Computed values

crystal	space group	case	expt.	theory	remark	result
Ti$_2$CuSn	P4/mmm	Sn$_\text{Ti}^{0}$ defect, 32-atom cell	-	SOGGA11	-	density of states within about 0.4 eV of the Fermi energy 0.923 states/eV per atom
Ba$_3$Ta$_2$O$_7$	I4/mmm	C$_\text{i}^{0}$ defect, 24-atom cell	-	r2SCAN	-	max. displacement of host atoms 1.558 Å
Ag$_8$Cu	P$\bar{3}$1m	-	-	r2SCAN	-	average volume per atom 16.7 A^3/atom
Sr$_2$ZnO$_3$	Immm	N$_\text{O}$ defect (next to 1 Zn), 1 in 15	-	MACE-MPA-0 (machine-learned potential)	-	energy of substitution 4.93 eV
kotulskite (PdTe)	P63/mmc	(10-10) surface, 10.8 Å film	bulk PdTe (P63/mmc): band gap = 0 eV (a metal, no gap)	WC	-	computed bandgap 0.00 eV
ScAlN2	C2/m	Si substituting for Al (site 3 of 3), 1 in 8	-	LAK	doubtful: it includes the strain energy of another functional's geometry	energy of substitution 2.61 eV
IrAl$_5$	I4/mcm	V$_\text{Ir}^{0}$ defect, 48-atom cell	-	optB88-vdW	-	density of states within about 0.4 eV of the Fermi energy 0.333 states/eV per atom
RhSi$_2$	C2/m	Co$_\text{Rh}$ defect (site 2 of 2), 1 in 12	-	HSE06	-	density of states within about 0.4 eV of the Fermi energy 0.195 states/eV per atom
In$_7$AlSb$_8$	Amm2	In$_\text{i}^{0}$ defect, 32-atom cell, from the pure elements	-	AM05	doubtful: it includes the strain energy of another functional's geometry	formation energy 1.64 eV
Zr$_2$MnPt$_9$	P4/mmm	-	-	PBEsol	-	density of states within about 0.4 eV of the Fermi energy 0.533 states/eV per atom; spin polarization around the Fermi energy 21.30 %; highest spin magnetic moment among all atomic sites 3.983 μB
LuCo$_2$Ge$_2$	I4/mmm	(100) slab, 5.8 Å film	-	HISS	-	computed bandgap 0.00 eV
CsGaO$_2$	C2/m	-	-	r2SCAN	-	bulk modulus B$_0$ 112 GPa